DFT results

At the HSE06 hybrid DFT level, SnZn3Mg3O8 (C2/m) (in the Mg3Zn3GeO8 lattice) shows a computed smallest direct gap of 3.837 eV. According to r2SCAN meta-GGA, MgAg2GeS4 (P-42m) has a density of 4.102 g/cm³, a mean distance to the nearest neighbour of 2.342 Å, a lattice constant a of 5.499 Å, a lattice constant c of 5.903 Å and a mean distance from the Ge site to its 4 nearest neighbours of 2.239 Å. According to PET-OMat-S+D3(BJ) (machine-learned potential), SnHf3O8 (Immm) has a volume of 12.5 Å³/atom. At the HSE06 hybrid DFT level, Pt3Se2 (R32) (remark: doubtful: it includes the strain energy of another functional's geometry) shows a formation energy of -0.18 eV/atom. According to PET-OMAD-S+D3(BJ) (machine-learned potential), AlGaSc2N4 (P4/mmm) has a shear modulus (Hill average) of 167.4 GPa, a Young's modulus (Hill average) of 401.3 GPa, an elastic constant C11 of 486.8 GPa, an elastic constant C12 of 64.67 GPa, an elastic constant C13 of 124.3 GPa and an elastic constant C33 of 399.4 GPa. According to r2SCAN meta-GGA, Re3C (P-6m2) has a lattice constant a of 2.829 Å, a lattice constant c of 7.122 Å, a density of 19.20 g/cm³, a mean distance to the nearest neighbour of 2.288 Å and a mean distance from C to its 6 nearest neighbours of 2.146 Å. According to PET-OMat-S (machine-learned potential), ZnPb2MgSe4 (P-42m) (in the MgCd2ZnSe4 lattice) has a lowest optical phonon at the zone centre (negative if imaginary) of -37.12 cm⁻¹. According to r2SCAN meta-GGA, CdCa2TeO6 (R3) has a lowest optical phonon at the zone centre (negative if imaginary) of 126.6 cm⁻¹, a mean electronic relative permittivity of 3.770, a long-wavelength refractive index (mean over directions) of 1.942 and a birefringence (extraordinary less ordinary index) of -0.024. At the DFT-LDA level, SnBe2SiAs4 (I-4) shows a formation energy of -0.18 eV/atom. According to r2SCAN meta-GGA, pilsenite (Bi4Te3) has a lowest optical phonon at the zone centre (negative if imaginary) of 19.90 cm⁻¹. According to r2SCAN meta-GGA, stannite Ag2ZnSiSe4 (I-42m) (remark: doubtful) has a static dielectric constant of 10.0. According to HSE06 hybrid DFT, SnIrMn2 (F-43m) (remark: not the ground state) has a bulk modulus of 146 GPa. According to PET-OMat-S (machine-learned potential), RbMoTeO6 (P312) has an elastic constant C44 of 11.42 GPa, a Poisson's ratio (Hill average) of 0.362, a longitudinal speed of sound in a polycrystal of 3.936 km/s, a transverse speed of sound in a polycrystal of 1.832 km/s and an elastic Debye temperature of 236.1 K. According to MACE-MPA-0 (machine-learned potential), LaNbS4 (C2/c) has a shear modulus (Hill average) of 21.60 GPa, a Young's modulus (Hill average) of 57.56 GPa, a Poisson's ratio (Hill average) of 0.333, a longitudinal speed of sound in a polycrystal of 4.534 km/s, a transverse speed of sound in a polycrystal of 2.271 km/s and an elastic Debye temperature of 263.7 K. At the r2SCAN meta-GGA level, ZnNi2Sc3 (P4/mmm) (under biaxial strain of +2.4% in the (100) plane) shows a computed band gap of 0.00 eV. According to DFT (PBEsol), CuAuAgSbSe4 (I-4) has a formation energy of -0.04 eV/atom. At the r2SCAN meta-GGA level, WCdBa2O6 (I4/m) (under 6 GPa) shows a computed band gap of 3.53 eV. At the PET-OMat-S (machine-learned potential) level, GaAlTe3 (Cc) (biaxially strained by +2% in the (100) plane, cell otherwise fixed) shows a lowest optical phonon at the zone centre (negative if imaginary) of 32.11 cm⁻¹. At the DFT (PBEsol) level, HgBe2S2Se (R3m) shows an elastic constant C13 of 44.23 GPa, an elastic constant C33 of 188.6 GPa, an elastic constant C44 of 28.44 GPa, a Poisson's ratio (Hill average) of 0.295, a longitudinal speed of sound in a polycrystal of 4.638 km/s and a transverse speed of sound in a polycrystal of 2.500 km/s. At the MACE-MPA-0 (machine-learned potential) level, AuAg2Sr (R3m) shows a shear modulus (Hill average) of 16.10 GPa, a Young's modulus (Hill average) of 42.47 GPa, an elastic constant C11 of 84.90 GPa, an elastic constant C12 of 40.11 GPa, an elastic constant C13 of 18.11 GPa and an elastic constant C33 of 50.09 GPa. According to DFT (PBEsol), Au2LiSbS4 (I-4) (in the LiAg2SbS4 lattice) has a computed band gap of 0.00 eV. At the DFT (PBEsol) level, AuCaSi (P-6m2) (in the SrAuSi lattice) shows a resistivity at 300 K of 20.4 μΩ cm. At the DFT-LDA level, CoGeSi (F-43m) shows a formation energy of -0.38 eV/atom. At the PET-OMAD-S (machine-learned potential) level, hcp Li (P6_3/mmc) shows a volume of 20.3 Å³/atom. As measured, Li (P63/mmc) has a volume of 21.34 Å³/atom (78 K, diffraction). According to r2SCAN meta-GGA, Sn2Au2MgSr (P-3m1) (in the SrMgAu2Ga2 lattice) has a density of states within about 0.2 eV of the Fermi level of 0.342 states/eV per atom. According to r2SCAN meta-GGA, IrBaBr6 (R-3m) has a volume of 30.5 Å³/atom. At the HSE06 hybrid DFT level, KMg2Cd2P3 (R-3m) shows a computed smallest direct gap of 1.410 eV and a hole mass (harmonic mean over directions) of 0.211 m_e. According to SOGGA, In3GaS3Se3 (R3) (-3% biaxial strain in the (0001) plane) has a volume of 21.7 Å³/atom. According to r2SCAN meta-GGA, CaSb2HfO6 (R3) (remark: doubtful) has an electron effective mass of 0.71 m_e. According to MEAM (force field), Mn2FeNi (Pmm2) has a bulk modulus of 154 GPa. According to sX-LDA, HgSnSe2 (P6_3mc) has a volume of 30.2 Å³/atom. According to HSE06 hybrid DFT, InGa4P2Bi3 (I-4m2) has a computed band gap of 0.00 eV.